Computed values

r²SCAN run on Zr₂CN (space group R3̄m, no. 166), (112̄0) surface, 9.8 Å film finished: work function Φ = 2.96 eV
PW91 run on Sb₂Te₃, neutral point defect V_{Te} (6-fold site) in a sheet, under -2% of biaxial strain in its plane, 45-atom cell finished: work function Φ = 4.21 eV
LDA run on NbWTe₄ (space group Pmn2₁, no. 31), sheet, 2 layers finished: work function Φ = 4.99 eV
GGA-PBE run on Fe₂Co (space group Fmmm, no. 69), (001) surface, 6.0 Å film finished: work function Φ = 4.73 eV
GGA-PBE run on AgAl (space group I41/amd), (001) surface, 10.5 Å film finished: work function Φ = 4.49 eV
GGA-PBEsol run on FeB₄ (space group Pnnm, no. 58), (010) surface, 10.5 Å film (remark: doubtful) finished: work function Φ = 5.83 eV
LDA run on fluorite-type ScH₂, (110) surface, 10.0 Å film finished: work function Φ = 2.58 eV
GGA-PBEsol run on CoAuSi₂ (space group Pmn2₁, no. 31), (100) surface, 7.0 Å film finished: work function Φ = 4.83 eV
WC run on AuCuSn₂ (space group P3̄m1, no. 164), (101̄0) surface, 7.3 Å film finished: work function Φ = 4.17 eV
GGA-PBE run on La2ScFeO6 (space group P-6m2), (11-20) surface, 5.7 Å film (remark: not the ground state) finished: work function Φ = 2.63 eV
r²SCAN run on W₂Mo₃ (space group C2/m, no. 12), (100) surface, 19.4 Å film finished: work function Φ = 4.10 eV
GGA-PBE run on Ga (space group Cmce, no. 64), (010) surface, 3.9 Å film finished: work function Φ = 4.04 eV; vs experimental value: Ga (Cmce): work function = 4 eV
optB88-vdW run on CoSi₂, (111) film, about 9 Å thick, with V for the outermost Si finished: work function Φ = 2.84 eV
GGA-PBEsol run on ThPb (space group R3̄m, no. 166), (112̄0) surface, 3.5 Å film finished: work function Φ = 3.39 eV
LDA run on VS₂ (space group P3̄m1, no. 164), sheet, 1 layer finished: work function Φ = 5.71 eV
GGA-PBEsol run on LaNi₂Ge₂ (space group I4/mmm, no. 139), (100) surface, 8.3 Å film finished: work function Φ = 3.96 eV
revPBE run on Au, (111) film, about 7 Å thick, with Fe for the outermost Au finished: work function Φ = 4.01 eV
GGA-PBEsol run on NbPdSi (space group Pnma, no. 62), (001) surface, 14.8 Å film finished: work function Φ = 4.30 eV
PBE+D3(BJ) run on MoSeTe (space group P6₃mc, no. 186), sheet, 4 layers (remark: doubtful) finished: work function Φ = 3.41 eV
rev-vdW-DF2 run on tetragonal WSi₂ (space group I4/mmm, no. 139), (001) surface, 11.7 Å film finished: work function Φ = 4.67 eV; vs experimental value: WSi2 (I4/mmm): work function = 4.7 eV (approximate mid-value of reported values)
GGA-PBE run on Ge₄H, sheet, with Br for the outermost H finished: work function Φ = 5.45 eV
GGA-PBE run on Be₃ZnO₄, (010) film, about 10 Å thick (on the ordered crystal's own axes), with Se for the outermost O (remark: doubtful) finished: work function Φ = 5.16 eV
GGA-PBEsol run on Cu₃Sn (space group P6₃/mmc, no. 194), (0001) surface, 6.3 Å film (remark: doubtful: the k-mesh, or the interpolation on it, may be too coarse) finished: work function Φ = 4.69 eV
GGA-PBEsol run on BaHg (space group Pm3̄m, no. 221), (110) surface, 14.4 Å film finished: work function Φ = 2.57 eV
LDA run on NiAs-type CrTe (space group P6₃/mmc, no. 194), (112̄0) surface, 8.1 Å film finished: work function Φ = 4.50 eV
GGA-PBEsol run on HfTiN2 (space group Pmmn), (010) surface, 4.4 Å film finished: work function Φ = 2.84 eV
GGA-PBEsol run on LaNi2Si (space group R-3m), (11-20) surface, 8.0 Å film finished: work function Φ = 3.79 eV
GGA-PBE run on tetragonal Pt₂Si, (100) surface, 7.9 Å film finished: work function Φ = 5.18 eV; vs experimental value: Pt2Si (I4/mmm): work function = 5.17 eV (photoemission in ultrahigh vacuum)
GGA-PBEsol run on rock-salt MnO (space group Fm-3m), (001) surface, 17.4 Å film (remark: not the ground state) finished: work function Φ = 3.04 eV
GGA-PBE run on MnNiAlSi (space group F4̄3m, no. 216), (110) surface, 8.0 Å film finished: work function Φ = 4.59 eV
PBE+D4 run on EuGe2-type CaSi₂, (112̄0) surface, 7.8 Å film finished: work function Φ = 4.06 eV
LDA run on ZrMoIr₂Si₂ (space group Pmc2₁, no. 26), (010) surface, 7.2 Å film finished: work function Φ = 4.14 eV